PET-OMAD-S (machine-learned potential) run on rhombohedral ordered Ge0.75Sn0.25 (space group R3m, rhombohedral) finished: elastic stiffness c44 = 25.60 GPa, isotropic Poisson ratio (VRH) = 0.278, empirical Vickers hardness estimate = 4.272 GPa, polycrystalline longitudinal sound velocity = 4.116 km s⁻¹, transverse acoustic velocity vT in polycrystalline form = 2.281 km s⁻¹, Debye temperature ΘD from the average sound velocity = 256.4 K
LDA run on face-centered cubic palladium, +1.5% equibiaxial strain in (111), other strain components zero finished: DOS within ~0.2 eV of EF = 2.341 states/eV per atom, Fermi-surface average of vF = 2.809 10⁵ m/s, intraband plasma frequency ωp (isotropic average) = 7.100 eV, ωp (basal plane) = 7.006 eV, ħω_p,c = 7.284 eV, directionally averaged resistivity–mean free path product = 4.156 10⁻¹⁶ Ω m² [expt.: unstrained Pd (Fm-3m): plasma energy = 6.5 eV (crystalline, Drude range up to 0.16 eV, damping 0.16 eV, optical), plasma energy = 5.46 eV (Drude fit by eye to infrared optical constants)]
MS2 run on HfTiInAl (space group P4mm) finished: DOS within ~0.2 eV of EF = 0.767 states/eV per atom, Fermi-surface average of vF = 3.410 10⁵ m/s
GGA-PBEsol run on Y4CNO2 (space group I4/mmm) finished: DOS within ~0.2 eV of EF = 0.185 states/eV per atom, Hill shear modulus = 116.5 GPa, polycrystalline Young's modulus (Hill) = 280.8 GPa, elastic stiffness c11 = 329.0 GPa, elastic stiffness c12 = 71.59 GPa, elastic stiffness c13 = 68.22 GPa
r2SCAN+rVV10 run on triclinic Bi4Al3GaO12 (space group P-1, triclinic) finished: calculated band gap = 2.99 eV
r2SCAN+SOC run on hexagonal Fe3GaSi2 (space group P6/mmm, hexagonal) finished: net magnetic moment μ = 0.00 Bohr magnetons per atom
r2SCAN+rVV10 run on tetragonal V2Co3 (space group I4/mmm, tetragonal), P = 16 GPa finished: net magnetic moment μ = 0.43 Bohr magnetons per atom
r²SCAN run on tetragonal NaBaTi2O6 (space group P4/mmm, tetragonal) finished: enthalpy of formation = -2.90 eV/atom
r2SCAN+D3(BJ) run on tetragonal MgCu3 (space group I4/mmm, tetragonal) finished: DOS within ~0.2 eV of EF = 0.283 states/eV per atom, Fermi-surface average of vF = 11.15 10⁵ m/s
r2SCAN+SOC run on hexagonal niobium monoselenide (space group P63/mmc, hexagonal) finished: DOS within ~0.2 eV of EF = 0.728 states/eV per atom, Fermi-surface average of vF = 4.904 10⁵ m/s
MACE-MPA-0 (machine-learned potential) run on orthorhombic Rb2TlAsO4 (space group Imm2, orthorhombic) finished: enthalpy of formation = -1.60 eV/atom
GGA-PBEsol run on hexagonal iron monosilicide (space group P6/mmm, hexagonal) finished: min. optical phonon freq. at Γ (imag. as negative) = 175.8 cm⁻¹
GGA-PBEsol run on In2Ga2PSb3 (space group P3m1), -1.6% uniaxial strain along [0001] finished: cell volume per atom = 29.1 A^3/atom
Tersoff (force field) run on rhombohedral ordered Ge0.375Si0.625 (space group R3m, rhombohedral), under uniaxial strain of +1.6% in the [0001] direction, other dimensions fixed finished: min. optical phonon freq. at Γ (imag. as negative) = 79.97 cm⁻¹
PET-OMat-S (machine-learned potential) run on Pb2SeTe (space group I-42d) finished: enthalpy of formation = -0.32 eV/atom
r²SCAN run on tetragonal La2Ni (space group I4/mcm, tetragonal) finished: enthalpy of formation = -0.13 eV/atom
r²SCAN run on cubic Cs2FeCdC6N6 (space group Fm-3m, cubic), P = 4 GPa finished: cell volume per atom = 18.1 A^3/atom
GGA-PBEsol run on rhombohedral Rh2Cu3 (space group R-3m, rhombohedral) finished: ħω_p,c = 4.702 eV, directionally averaged resistivity–mean free path product = 8.500 10⁻¹⁶ Ω m², basal-plane ρλ = 9.733 10⁻¹⁶ Ω m², ρλ along the c-axis = 6.782 10⁻¹⁶ Ω m², isotropic Poisson ratio (VRH) = 0.325, polycrystalline longitudinal sound velocity = 5.272 km s⁻¹
r²SCAN run on YGaAl2N4 (space group Pmm2) finished: harmonic average of the effective mass of holes over crystal directions = 1.558 m_0
r²SCAN run on tetragonal NiPdIn4 (space group P4/mmm, tetragonal) finished: theoretical density = 8.359 g/cm3, mean distance to the closest neighbouring atom = 2.696 angstrom, a-axis lattice constant = 4.422 angstrom, c = 6.343 angstrom, Pd-site bond length averaged over the 8 nearest neighbours = 2.760 angstrom
r²SCAN run on orthorhombic HfSnO4 (space group Cmmm, orthorhombic), (100) in-plane biaxial strain of -0.75% (remark: doubtful: two programs disagree under PBEsol) finished: longest O–X distance (X = first-shell neighbor) = 2.069 angstrom
HSE run on InAl2GaBAs5 (space group Cm) finished: a-axis lattice constant = 20.66 angstrom, b-axis length = 3.919 angstrom, c = 5.583 angstrom, theoretical density = 4.759 g/cm3, mean distance to the closest neighbouring atom = 2.327 angstrom, β (conventional cell) = 105.6 deg
HSE run on Mg2YSi2 (space group P4/mmm), +1.6% biaxial strain in the (001) plane, other dimensions held (remark: without LO-TO splitting) finished: top zone-centre optical mode = 475 cm⁻¹
r²SCAN run on monoclinic Fr2Rb2CuAg3Te4 (space group Cm, monoclinic) finished: electron effective mass m* = 0.11 m_0
GGA-PBEsol run on CaSb2 (space group P21/m) finished: cell volume per atom = 27.1 A^3/atom
SCAN+rVV10 run on GaAl6P2As5 (space group R3m) finished: electron effective mass m* = 0.33 m_0
GGA-PBEsol run on Sc6Tl2InS3 (space group C2/m) finished: bulk elastic modulus = 82 GPa
PET-OMAD-S (machine-learned potential) run on orthorhombic HfVPt2 (space group Imma, orthorhombic) finished: cell volume per atom = 16.0 A^3/atom
HSE06+D3(BJ) run on trigonal VSnS3Se (space group P3m1, trigonal) finished: calculated band gap = 0.00 eV
HSE run on Fe2Zn2Ge (space group P-3m1) finished: bulk elastic modulus = 89 GPa
r²SCAN run on tetragonal TaFePtPd (space group I-4m2, tetragonal) (remark: without LO-TO splitting) finished: top zone-centre optical mode = 187 cm⁻¹
LDA run on Tl2CdZnF6 (space group P4/mmm), at 8 GPa finished: cell volume per atom = 13.6 A^3/atom